* Fe₃CoB₄ (space group Pm), biaxially strained by -2.25% in the (001) plane: DFT (PBE) net moment 0.45 μB per atom
* GaAlN₂ (space group Ima2): DFT (PBE) computed band gap 2.61 eV
* Zn₅S₃Se₂ (space group Cm), uniaxial strain ∥ [001]: +3%, transverse dimensions constant: DFT-LDA mean electron mass 0.11 electron masses
* WGe2SiO8 (space group Imm2), at 4 GPa: DFT-LDA density of states within about 0.4 eV of the Fermi level 0.219 states/eV per atom
* NbSiC₂ (space group P-4m2): DFT (PBE) density of states at the Fermi level 0.661 states/eV per atom, mean Fermi velocity 3.431 10⁵ m/s
* Ba₂AgSb (space group Fm-3m): PET-OMat-S (machine-learned potential) volume 36.9 Å³ per atom
* Al₄Bi₂AsSb (space group P-42m): r2SCAN meta-GGA elastic constant C13 39.18 GPa, elastic constant C33 83.61 GPa, elastic constant C44 40.14 GPa, Poisson's ratio (Hill average) 0.255, longitudinal speed of sound in a polycrystal 4.307 km/s, transverse speed of sound in a polycrystal 2.470 km/s
* delta-NbNi₃, biaxially strained by -1.2% in the (010) plane: vdW-DF-cx volume 11.8 Å³ per atom [experiment: unstrained NbNi3 (Pmmn): volume 12.44 Å³/atom (diffraction)]
* Ta2NbPO10 (space group Amm2), on the lattice of Ta2NbVO10: DFT (PBE) mean distance to the nearest neighbour 1.767 Å, mean distance from the P site to its 3 nearest neighbours 1.562 Å
* Ag₂CdSiSe₄ (space group I-4): MACE-MPA-0 (machine-learned potential) bulk modulus 44 GPa
* MgY₂Te₄ (space group P-6m2), biaxially strained by +2% in the (0001) plane: DFT (PBE) volume 42.0 Å³ per atom
* LaNaOS (space group P4/nmm): PBE+D3(BJ) (remark: doubtful) lowest optical phonon at the zone centre (negative if imaginary) 113.7 cm⁻¹
* SrCa₂F₆ (space group P-3m1), (0001) in-plane biaxial strain of -3.6%, no out-of-plane cell relaxation: DFT (PBE) energy relative to the unstrained cell 21.39 meV/atom, mean in-plane stress, positive in tension -6.952 GPa
* CaCu₂O₄ (space group I4₁/a), biaxially strained by -3% in the (001) plane: DFT (PBEsol) energy relative to the unstrained cell 13.55 meV/atom, mean in-plane stress, positive in tension -6.577 GPa
* Nb₃Ru₆Co₂Ni (space group Pmm2): PET-OMat-S (machine-learned potential) shear modulus (Hill average) 107.1 GPa, Young's modulus (Hill average) 279.5 GPa, Poisson's ratio (Hill average) 0.305, longitudinal speed of sound in a polycrystal 6.028 km/s, transverse speed of sound in a polycrystal 3.195 km/s, elastic Debye temperature 441.1 K
* In₃Ga₅N₄As₄ (space group P3m1), uniaxial [1-100] strain of +1.5%: PET-MAD-S 1.6 (machine-learned potential) energy relative to the unstrained cell 0.972 meV/atom, uniaxial stress, positive in tension 1.127 GPa
* Al₃InP₄ (space group Amm2), uniaxial strain ∥ [100]: +2.25%, transverse dimensions constant: AM05 energy relative to the unstrained cell 4.966 meV/atom, uniaxial stress, positive in tension 3.115 GPa
* Pb2ZrTiO6 (space group P4/mmm): SevenNet-l3i5 (machine-learned potential) volume 13.8 Å³ per atom
* GaAlP₂ (space group P3m1): revPBE volume 21.5 Å³ per atom
* SnTiSi2O8 (space group Pmmm): DFT (PBE) density 4.896 g/cm³, mean distance to the nearest neighbour 1.863 Å, lattice constant a 2.900 Å, lattice constant b 6.364 Å, lattice constant c 6.446 Å, mean distance from the Ti site to its 6 nearest neighbours 1.941 Å
* MgZn₂Te₃ (space group Imm2), biaxially strained by +3% in the (001) plane: DFT (PBEsol) volume 30.3 Å³ per atom
* vanadium trialuminide (space group I4/mmm), using the NbAl₃ cell parameters: DFT (PBEsol) mean distance to the nearest neighbour 2.705 Å, mean distance from the V site to its 12 nearest neighbours 2.817 Å
* GeSi3 (space group P-4m2): DFT (PBE) volume 21.2 Å³ per atom
* wurtzite MgTe (space group P63mc), +3% uniaxial strain along [1-100]: GW (G0W0@PBE) computed smallest direct gap 3.620 eV [experiment: unstrained MgTe (β, wurtzite, P63mc): band gap 3.49 eV (direct)]
* HfZr3S8 (space group P-43m): HSE06@PBE computed smallest direct gap 2.110 eV
* cadmium(II) sulfide (space group P6₃mc): DFT-LDA computed smallest direct gap 0.973 eV [experiment: CdS (sphalerite, F-43m): band gap 2.4 eV]
* AlBP2 (space group P3m1), -1% biaxial strain in the (0001) plane: SCAN mean electron mass 0.41 electron masses
* Ge₅C (space group I-4m2): GFN1-xTB (tight binding) volume 20.2 Å³ per atom
* In₂Ga₂As₃Sb (space group P3m1): DFT (PBE) energy of formation -0.19 eV per atom
* Ti₂Te₃S, sheet, ε_biax = +3% in plane: DFT (PBE) (remark: doubtful) density of states within about 0.2 eV of the Fermi level 0.488 states/eV per atom
* strontium hafnium oxide (space group R3m), pressurized to 10 GPa: DFT (PBEsol) lattice constant a 5.720 Å, lattice constant c 7.006 Å, density 7.881 g/cm³, mean distance to the nearest neighbour 2.185 Å, shortest distance from Hf to another atom 2.020 Å [experiment: SrHfO3 (perovskite) at ambient pressure: density 7.74 g/cm³ (from unit-cell volume)]
* B1 potassium hydride: HSE03 computed smallest direct gap 4.256 eV